Calculated properties

compound, space group, case, theory, result, observed
hexagonal ordered TiMo0.5W0.5Se4, No. 187, "m/n superlattice, m = 1, n = 1", r²SCAN+D3(BJ), ΔEf -0.91 eV atom⁻¹, -
HfTiGe2, Pmma, -, PBEsol, DOS within ~0.4 eV of EF 0.539 states/eV per atom, -
PtPdSi2, Pmc21, -, MACE-MPA-0 (machine-learned potential), bulk elastic modulus 166 GPa, -
monoclinic ordered Ta0.5Nb0.5Re, No. 12, -, PBEsol, DOS within ~0.4 eV of EF 0.570 states/eV per atom, -
orthorhombic ordered PdSi0.5Ge0.5, No. 26, "m/n superlattice, m = 3, n = 3", LAK, DOS within ~0.4 eV of EF 0.236 states/eV per atom, -
trigonal CoPd3S2Te2, No. 156, -, r2SCAN, ΔEf -0.19 eV atom⁻¹, -
ScNbRuFe, P4mm, -, LDA, net magnetic moment μ 0.00 μB per atom, -
monoclinic ordered GeS0.5Te0.25Se0.25, No. 6, "m/n superlattice, m = 3, n = 3", PBEsol, mean nearest-neighbour (NN) distance of tellurium for a coordination number of 6 2.920 angstrom; mean nearest-neighbour (NN) distance of selenium for a coordination number of 6 2.809 angstrom, -
hexagonal BiNa6P, No. 187, "m/n superlattice, m = 1, n = 1", r²SCAN+D3(BJ), electron effective mass 0.07 m₀, -
orthorhombic AsI2S2Sb, No. 26, "m/n superlattice, m = 2, n = 2", PBE0@PBE, calculated bandgap energy 2.80 eV, -
monoclinic PdPtSe2Te2, No. 10, "m/n superlattice, m = 1, n = 1", PBE+D3(BJ), average volume per atom 21.9 A^3/atom, -
monoclinic ordered Hf0.25Zr0.25Ti0.5N, No. 10, "m/n superlattice, m = 2, n = 2", LDA, DOS within ~0.4 eV of EF 0.370 states/eV per atom, -
tetragonal AlInMnNi, No. 99, "m/n superlattice, m = 1, n = 1", PBE, ρ 7.264 g/cm^3; average nearest-neighbour interatomic distance 2.589 angstrom; a 2.919 angstrom; length of lattice vector c 6.853 angstrom; mean nearest-neighbour (NN) distance of aluminum for a coordination number of 13 2.717 angstrom; mean nearest-neighbour (NN) distance of indium for a coordination number of 13 2.885 angstrom, -
stishovite (silicon(IV) oxide), No. 136, -, PBE, average volume per atom 8.1 A^3/atom, volume = 7.75 Å³/atom (diffraction)
BiSbTe3, -, "free-standing 2D crystal, double layer, interlayer rotation 180°, Te over a subsurface Te site", HSE06, calculated lowest direct bandgap 0.821 eV, -
monoclinic CoCu2NiTi4, No. 11, "m/n superlattice, m = 2, n = 2", PBE, DOS within ~0.4 eV of EF 0.935 states/eV per atom; spin polarization ratio near the Fermi energy -15.40 %; maximum local spin moment 1.060 μ_B, -
HfWS2Se2, P3m1, 1 + 1 superlattice, PBE+D3(BJ), ρ 7.888 g/cm^3; average nearest-neighbour interatomic distance 2.519 angstrom; a 3.385 angstrom; length of lattice vector c 12.40 angstrom; mean nearest-neighbour (NN) distance of tungsten for a coordination number of 6 2.508 angstrom; mean nearest-neighbour (NN) distance of hafnium for a coordination number of 6 2.573 angstrom, -
trigonal Cu3IrNiPt, No. 156, "m/n superlattice, m = 1, n = 1", PBEsol, DOS within ~0.4 eV of EF 0.846 states/eV per atom; spin polarization ratio near the Fermi energy -15.02 %; maximum local spin moment 0.578 μ_B, -
monoclinic ordered Zn0.25Cd0.25Hg0.5S, No. 6, "m/n superlattice, m = 2, n = 2", PBEsol, ΔEf -0.42 eV atom⁻¹, -
orthorhombic Bi2Ca, No. 63, -, r2SCAN, average volume per atom 31.3 A^3/atom, volume = 30.82 Å³/atom (diffraction)
orthorhombic AgLi2Mg, No. 51, "m/n superlattice, m = 2, n = 2", PBE, ρ 3.367 g/cm^3; average nearest-neighbour interatomic distance 2.804 angstrom; a 4.348 angstrom; b-axis length 3.949 angstrom; length of lattice vector c 8.391 angstrom; mean nearest-neighbour (NN) distance of magnesium for a coordination number of 8 2.929 angstrom, -
monoclinic AlInN4ScY, No. 8, "m/n superlattice, m = 1, n = 1", PBE, electron effective mass 0.43 m₀, -
orthorhombic TaW2, No. 69, -, r2SCAN, ΔEf -0.07 eV atom⁻¹, -
gallium monoselenide, -, "free-standing 2D crystal, bilayer, 180° twist, Se on top of Se", PBE+D3(BJ), valence band maximum below the vacuum level 5.60 eV, -